Simulation summary

With hybrid DFT (HSE06), we obtain for Au2Ba4OS7Sr (No. 8) ((100) in-plane biaxial strain of +1.5%) a volume per atom of 27 Å3/atom. Calculations on As3GePSnZn2 (No. 1) with MACE-MPA-0 (machine-learned potential) yield a volume per atom of 24 Å3/atom. Calculations on SrCaTe2 (strontium calcium telluride) (No. 123) with DFT (PBEsol) yield a volume per atom of 34 Å3/atom. With DFT (r2SCAN), we obtain for MgCd2ZnS4 (magnesium cadmium zinc sulfide) (No. 160) a volume per atom of 23 Å3/atom. Calculations on NaOSbSr2 (No. 123) with hybrid DFT (HSE06) yield a volume per atom of 25 Å3/atom. Calculations on GaAlN2 (R3m) (at 4 GPa) with PET-OMAD-S (machine-learned potential) yield a volume per atom of 11 Å3/atom. Calculations on Rb2NiO2 (rubidium nickel oxide) (No. 139) with r²SCAN+rVV10 yield a volume per atom of 22 Å3/atom. Measurements on Rb2NiO2 (I4/mmm) find a volume of 22.82 Å³/atom (diffraction). Calculations on intermetallic La2NiZn (No. 38) (pressurized to 1.5 GPa) with PET-OMat-S (machine-learned potential) yield a volume per atom of 25 Å3/atom. With DFT (PBEsol), we obtain for Al3AsSb2 (No. 44) (pressurized to 6 GPa) a volume per atom of 25 Å3/atom. With DFT-LDA, we obtain for intermetallic CoCuAl2 (No. 44) a volume per atom of 12 Å3/atom. With MACE-MPA-0 (machine-learned potential), we obtain for intermetallic CaLaPdAu (No. 38) a volume per atom of 26 Å3/atom. With hybrid DFT (HSE06), we obtain for BaCN2 (R-3m) a volume per atom of 20 Å3/atom. Calculations on Mg2SiO4 (Cmc21) (at 5 GPa) with DFT (PBEsol) yield a volume per atom of 9 Å3/atom. In experiments on Mg2SiO4 (Pnma) at ambient pressure, the volume is 10.37 Å³/atom (295 K, diffraction). Calculations on Tl2HgSiSe4 (I-42m) with PET-OMAD-S (machine-learned potential) yield a volume per atom of 31 Å3/atom. Calculations on L12 MnNi3 with TM yield a volume per atom of 11 Å3/atom. Experiment gives it a volume of 11.60 Å³/atom (diffraction). Calculations on ScAuO2 (scandium gold oxide) (No. 166) ((0001) in-plane biaxial strain of +3%) with DFT (r2SCAN) yield a volume per atom of 14 Å3/atom. With DFT (r2SCAN), we obtain for Y3Sc2GaN6 (Cmmm) a volume per atom of 13 Å3/atom. Calculations on intermetallic Be5Pt (No. 216) ((001) in-plane biaxial strain of -2.4%) with MS0 yield a volume per atom of 8 Å3/atom. With PET-OMAD-S (machine-learned potential), we obtain for intermetallic Zr2MoRh (No. 225) a volume per atom of 17 Å3/atom. Calculations on half-Heusler IrSbTi with DFT (PBEsol) yield a volume per atom of 19 Å3/atom. Calculations on Cd2Zn3Te5 (cadmium zinc telluride) (No. 160) with Stillinger-Weber (force field) yield a volume per atom of 30 Å3/atom. With vdW-DF-cx, we obtain for intermetallic PdAuIn2 (No. 164) a volume per atom of 21 Å3/atom. With hybrid DFT (HSE06), we obtain for HfPd (P21/m) a volume per atom of 19 Å3/atom. With BEEF-vdW, we obtain for SrCa3Ag (Pm-3m) a volume per atom of 43 Å3/atom. With PET-OMat-S (machine-learned potential), we obtain for AuBa4CuMg2Sn4 (No. 44) a volume per atom of 34 Å3/atom. Calculations on intermetallic Ti4Cu (No. 87) with DFT (PBEsol) yield a volume per atom of 16 Å3/atom. With hybrid DFT (HSE06), we obtain for Ga2NP (No. 123) ((001) in-plane biaxial strain of -2.4%) a volume per atom of 13 Å3/atom. With vdW-DF3-opt1, we obtain for S2SeY2 (No. 15) a volume per atom of 26 Å3/atom. With LAK, we obtain for wurtzite AsIn (-0.8% axial strain in the [0001] direction) a volume per atom of 30 Å3/atom. Experimentally, unstrained AsIn (F-43m) has a volume of 27.79 Å³/atom (diffraction). With vdW-DF2, we obtain for Al2InP2Sb (No. 156) a volume per atom of 27 Å3/atom. With LAK, we obtain for CaY2AlO (calcium yttrium aluminum oxide) (No. 123) a volume per atom of 22 Å3/atom. Calculations on CdZn3S4 (R3m) with PET-MAD-S 1.6 (machine-learned potential) yield a volume per atom of 21 Å3/atom.